Formula  Symmetry  System  measured  Method  Remark  Volume [Å³/atom]
Ni₃Sn  I4/mmm, #139  -  Ni3Sn (Fm-3m): volume 13.37 Å³/atom (diffraction)  AM05  -  12
AgSiZr₂  P4/mmm, #123  -  -  WC  -  18
Mg₂O₃Sr  Immm, #71  -  -  LDA  -  12
O₄PtSr₂  Cmmm, #65  -  -  r2SCAN  -  17
MoP₂  C2/m, #12  pressure: 6 GPa  -  HSE06  -  14
Cl₄I₄Pb₃Sn  P1, #1  -  -  rVV10  doubtful: it relaxed to a cell whose proportions differ from the given one's by over 8%  36
CdSe₂Sn  C2/m, #12  -  -  PBEsol  -  24
hexagonal TeZn  P6₃mc, #186  -  volume 27.59 Å³/atom (diffraction)  r2SCAN  -  29
PdPtRuTi  Pmmm, #47  -  -  TPSS  -  15
AgPtSc  I4mm, #107  -  -  LDA  -  17
AgNi₆Sb  P6̄m2, #187  -  -  HSE06  doubtful  13
GeSi₅Sn₂  Cmm2, #35  -  -  PET-OMAD-S (machine-learned potential)  -  24
Sr2BaAl  P4mm  -  -  PBEsol  -  42
CuNiTe  F4̄3m, #216  under biaxial strain of -3% in the (001) plane  -  r2SCAN+SOC  -  16
alpha-Bi₂Se₃  -  -  volume 28.38 Å³/atom (diffraction)  PET-OMAD-S+D3(BJ) (machine-learned potential)  -  27
Cd₂InPd₉  P3̄m1, #164  -  -  optPBE-vdW  -  17
Hf3CN2  Immm  -  -  PBEsol  -  12
CsPbO6I  P312  at 5 GPa  -  CHGNet 0.3.0 (machine-learned potential)  -  18
InAu2AsS4  P1  at 6 GPa  -  LDA  -  19
S₇SeTi₂W₂  P3m1, #156  -  -  rVV10  -  19
Ag₂AuCd₅  Immm, #71  -  -  r2SCAN  doubtful: two programs disagree under PBEsol  19
Pt₂S₂Se₄Ti  P3m1, #156  under biaxial strain of -1.5% in the (0001) plane  -  rVV10  -  21
FeTa₅  P4/mmm, #123  under biaxial strain of -1.2% in the (100) plane  -  r2SCAN  -  17
Sc2Co3Ga  R-3m  at 5 GPa  -  PBEsol  -  13